compound & space group & theory & computed band gap [eV] & experiment \\
\hline
rhombohedral silver indium sulfide (AgInS2) & R-3m & hybrid DFT (HSE06) & 0.86 & AgInS2 (chalcopyrite, I-42d): band gap 1.87 eV (300 K) \\
rhombohedral ScAuGeTe3 & R3m & hybrid DFT (HSE06) & 0.57 & - \\
tetragonal GaBi3Se6 & I4_1/amd & hybrid DFT (HSE06) & 0.79 & - \\
PaON & P4/nmm & hybrid DFT (HSE06) & 2.91 & - \\
hexagonal NiTi3Zr3Te2 & P-62m & DFT (r2SCAN) & 0.00 & - \\
triclinic Nb4AgLaO12 & P1 & hybrid DFT (HSE06) & 2.77 & - \\
rhombohedral silver bismuth selenide & R-3m & hybrid DFT (HSE06) & 0.73 & AgBiSe2 (P-3m1): band gap 0.6 eV (at an unstated temperature) \\
tetragonal Ga5Pd & I4/mcm & DFT (PBEsol) & 0.00 & band gap 0 eV (a metal, no gap) \\
LiSbS2 & Pmn21 & hybrid DFT (HSE06) & 1.03 & - \\
triclinic InScAg2F12 & P-1 & hybrid DFT (HSE06) & 2.61 & - \\
rhombohedral SnTlTeBr & R3m & hybrid DFT (HSE06) & 0.89 & - \\
InF3 & R-3c & hybrid DFT (HSE06) & 6.32 & band gap 8.2 eV \\
monoclinic lithium metavanadate (LiVO3) & C2/m & hybrid DFT (HSE06) & 4.05 & LiVO3 (C2/c): band gap 3.1 eV (powder, 295 K, diffuse reflectance) \\
tetragonal UCu2O2Cl4 & I4/m & hybrid DFT (HSE06) & 2.45 & - \\
rhombohedral Nb8Li3Na5O24 & R3 & evGW0 & 5.27 & - \\
tetragonal ReW2Si2 & P4/mbm & DFT (r2SCAN) & 0.00 & - \\
triclinic InCuSi2SbAs3 & P1 & DFT (r2SCAN) & 0.49 & - \\
tetragonal ScRbSi & P4/nmm & hybrid DFT (HSE06) & 1.31 & - \\
BiSbS2I2 & Pm & DFT (r2SCAN) & 1.67 & - \\
rhombohedral WLuC2 & R-3m & DFT (r2SCAN) & 0.00 & - \\
GeBrF & P212121 & hybrid DFT (HSE06) & 4.29 & - \\
orthorhombic TiInLiS4 & Imma & hybrid DFT (HSE06) & 1.44 & - \\
Rb3BP2 & P42/mnm & r2SCAN+rVV10 & 1.72 & - \\
cubic AlMo2Nb & Fm-3m & DFT (r2SCAN) & 0.00 & - \\
rhombohedral WMnN2 & R3m & hybrid DFT (HSE06) & 1.33 & - \\
Ca9P & P-3m1 & DFT (r2SCAN) & 0.00 & - \\
rhombohedral PaCsF6 & R-3 & hybrid DFT (HSE06) & 6.73 & - \\
orthorhombic SnCu2BaTe4 & Ama2 & hybrid DFT (HSE06) & 1.00 & - \\
tetragonal GaInCdSe4 & I-4 & hybrid DFT (HSE06) & 1.80 & - \\
monoclinic TaLi3S4 & C2 & DFT (r2SCAN) & 2.16 & - \\
Cs4Te & Pm-3m & hybrid DFT (HSE06) & 0.00 & - \\
BaCdTi2O6 & R-3 & DFT (r2SCAN) & 3.60 & - \\